DFT results

Calculations on Sc<sub>2</sub>CoAl<sub>3</sub>(10-10) (#194) (9.1 Å slab) with r2SCAN yield a work function of 3.55 eV.
With SCAN+rVV10, we obtain for the (10-10) surface of ScS (P63/mmc) (6.1 Å film) a work function of 3.71 eV.
With HSE06, we obtain for bcc Cr(3 1 1) (6.4 Å slab) a work function of 4.18 eV. Experiment gives Cr (Im-3m) a work function of 4.5 eV.
Calculations on the (11-20) surface of YScPd4Sn2 (R-3m) (9.3 Å film) with LDA yield a work function of 3.68 eV.